* Sr2RuBiO6 (space group Fm-3m): DFT-PBEsol (remark: not the ground state) largest spin moment on one atom 1.984 μB
* TiVO4 (space group Cmmm), +1.6% biaxial strain in the (100) plane, other dimensions held: PBE+U largest spin moment on one atom 0.990 μB
* CrAgS2 (space group R3m), antiferromagnetic order between adjacent (10-10) planes: DFT-PBE largest spin moment on one atom 2.961 μB; vs experiment: CrAgS2 (R3m): ordered moment 2.66 μB (for Cr, at 1.5 K, by neutron diffraction, on a powder)
* MnPdSr3O6 (space group R-3c): PBE+U largest spin moment on one atom 4.580 μB
* MnTi2Ca2O8 (space group C2/m), ε_biax = +2% in the (001) plane, all other strains zero: DFT-PBEsol largest spin moment on one atom 2.407 μB, energy relative to the unstrained cell 8.633 meV/atom, mean in-plane stress, positive in tension 5.625 GPa
* CoNaCl3 (space group Cmcm), ε_biax = +1.6% in the (001) plane, all other strains zero: DFT-PBEsol largest spin moment on one atom 2.473 μB
* CoNiC2O6 (space group R-3): DFT-PBE largest spin moment on one atom 2.621 μB
* VLaSr3O6 (space group C2/c): DFT-r2SCAN largest spin moment on one atom 1.760 μB
* V2CuO4 (space group P-1): DFT-r2SCAN largest spin moment on one atom 1.740 μB
* Cr2Rb2Cs4O7 (space group P21/c): DFT-r2SCAN largest spin moment on one atom 1.800 μB
* VHf3O8 (space group P-4m2): DFT-r2SCAN largest spin moment on one atom 0.933 μB
* Al7Fe4Y3 (space group Immm): DFT-PBE largest spin moment on one atom 0.000 μB